- RbC (space group #62), neutral C-site vacancy (5-fold site), supercell size: 32 atoms, chemical potential limit: Rb-rich: HSE06 hybrid DFT energy of formation 4.08 eV
- CuScSe<sub>2</sub>(100) slab (space group #12), 12.5 Å thick layer: GGA-PBEsol ionization potential (IP) 4.83 eV
- PtSr<sub>2</sub>H<sub>6</sub>(110) slab (space group #64), 7.7 Å thick layer: vdW-DF-cx computed VBM–CBM gap 2.17 eV
- La<sub>5</sub>NS<sub>4</sub>(11-20) slab (space group #166), 7.9 Å thick layer: r2SCAN+SOC workfunction 2.03 eV
- ordered Ir<sub>3</sub>Te<sub>7.5</sub>Se<sub>0.5</sub> (space group #1), pair arrangement: intermediate: r2SCAN meta-GGA shortest Se···Se pair distance d<sub>min</sub> 3.541 angstrom
- Sc2Pd2Ge (space group C2/c), (110) surface, 9.5 Å film: HSE06 hybrid DFT workfunction 3.03 eV
- La2AuAl7 (space group P4mm): r2SCAN meta-GGA N(E) within ~0.4 eV of E<sub>F</sub> 0.352 states/eV per atom
- AgCaSr(001) slab (space group #12), 14.5 Å thick layer: r2SCAN+D3(BJ) computed VBM–CBM gap 0.00 eV
- U<sub>2</sub>SbN<sub>2</sub>(101) slab (space group #139), 10.9 Å thick layer: GGA-PBEsol N(E) within ~0.2 eV of E<sub>F</sub> 1.673 states/eV per atom, spin polarisation near the Fermi level 98.50 %, largest single-site spin moment (m<sub>max</sub>) 1.245 Bohr magnetons
- Mg<sub>2</sub>SrN<sub>2</sub> (space group #99), Si substituting for N (site 2 of 2), on 1 of 16 sublattice sites: r2SCAN meta-GGA substitution energy E<sub>sub</sub> 2.58 eV
- InGe<sub>3</sub> (space group #139): r2SCAN meta-GGA (remark: doubtful: the cell and its end members may not have kept one structure) alloy formation energy referenced to the I4/mmm phases of indium and germanium 23.09 meV/atom
- Cd<sub>7</sub>Se<sub>3</sub>Te<sub>4</sub> (space group #160), S substituting for Te (site 1 of 4), on 1 of 12 sublattice sites: r2SCAN+D4 computed largest gap near E<sub>F</sub> 0.651 eV, computed energy separation between the highest filled and lowest empty states 0.651 eV
- AlCr<sub>6</sub>P (space group #200), neutral Cr on the Al site, 32-atom host supercell, chemical potentials taken from the elemental phases: LAK (remark: doubtful: it includes the strain energy of another functional's geometry) energy of formation 1.91 eV
- Zn<sub>5</sub>MgSeTe<sub>5</sub> (space group #156), neutral interstitial Zn, cell size N<sub>atoms</sub> = 36: GGA-PBEsol maximum host-atom displacement Δr<sub>max</sub> 0.196 angstrom
- SnPdBa(001) slab (space group #198), 14.2 Å thick layer: GGA-PBEsol mean nearest-neighbor separation 2.763 angstrom, slab thickness between the outermost nuclei 12.56 angstrom, shortest interatomic distance d<sub>min</sub> 2.579 angstrom
- Sb4SeTe5 (space group Imm2), (100) surface, 8.7 Å film: SG4 workfunction 4.09 eV
- Ca2CdBi2 (space group Cmc21), (010) surface, 17.5 Å film: HISS electron affinity 2.63 eV
- InAg<sub>8</sub> (space group #139): PET-OMat-S (machine-learned potential) atomic volume 18.3 Å^3/atom
- eulytite (bismuth orthosilicate), Co substituting for Bi, on 1 of 8 sublattice sites: HISS (remark: doubtful) computed largest gap near E<sub>F</sub> 3.048 eV; vs experimental value: undoped Bi4Si3O12 (I-43d): optical gap 4.35 eV (single crystal, transmission cut-off wavelength)
- Rh<sub>4</sub>MgGe<sub>6</sub> (space group #121), neutral interstitial N atom, cell size N<sub>atoms</sub> = 33: GGA-PBEsol N(E) within ~0.4 eV of E<sub>F</sub> 0.238 states/eV per atom
- Mg2Zn3S4Se (space group Imm2), neutral Zn-on-S antisite (site 4 of 4), 30-atom cell, from the pure elements: r2SCAN meta-GGA energy of formation 5.46 eV
- Al<sub>3</sub>Ga<sub>2</sub>PAs<sub>4</sub>(11-20) slab (space group #160), 8.0 Å thick layer: HSE06 hybrid DFT specific surface energy 0.77 J m⁻²
- Ga<sub>3</sub>BP<sub>4</sub> (space group #38), In substituting for B, on 1 of 4 sublattice sites: HSE06 hybrid DFT computed largest gap near E<sub>F</sub> 1.845 eV, computed energy separation between the highest filled and lowest empty states 1.845 eV
- AlCoVTi (space group #216): GGA-PBEsol Voigt-Reuss-Hill Poisson ratio ν<sub>VRH</sub> 0.258, longitudinal sound speed in the polycrystalline material 7.101 km s⁻¹, S-wave velocity of the polycrystalline material 4.054 km s⁻¹, θ<sub>D</sub> from the mean sound velocity 566.7 K
- NiCo<sub>3</sub> (space group #139), Ga substituting for Co (site 2 of 2), on 1 of 24 sublattice sites: r2SCAN+rVV10 (remark: doubtful: it includes the strain energy of another functional's geometry) substitution energy E<sub>sub</sub> -0.31 eV
- VTiW<sub>2</sub>O<sub>8</sub> (space group #44): r2SCAN meta-GGA N(E) within ~0.4 eV of E<sub>F</sub> 0.474 states/eV per atom
- TiTlCs<sub>2</sub>Br<sub>6</sub> (space group #139), Se substituting for Br, on 1 of 18 sublattice sites: PBE0 (remark: doubtful) computed largest gap near E<sub>F</sub> 3.087 eV
- In3Ga3N5As (space group Cm), O substituting for N (site 4 of 5), 1 in 15: r2SCAN meta-GGA N(E) within ~0.4 eV of E<sub>F</sub> 0.050 states/eV per atom
- Au<sub>3</sub>Ba<sub>6</sub>AsP<sub>2</sub> (space group #71): SOGGA11 E<sub>f</sub> -0.86 eV per atom
- NbCl<sub>2</sub>BrI (space group #71), neutral Br-site vacancy, cell size N<sub>atoms</sub> = 30: BEEF-vdW total spin magnetic moment of the cell 1 Bohr magnetons, largest single-site spin moment (m<sub>max</sub>) 0.727 Bohr magnetons
- NiBa<sub>2</sub>F<sub>6</sub>, (0001) film, around 9 Å in thickness, indices relative to the ordered structure's axes, outermost Ba exchanged for Pb: r2SCAN meta-GGA largest single-site spin moment (m<sub>max</sub>) 1.721 Bohr magnetons
- Sn<sub>3</sub>AuPt<sub>4</sub>Ca<sub>2</sub> (space group #21): r2SCAN+SOC N(E) within ~0.4 eV of E<sub>F</sub> 0.413 states/eV per atom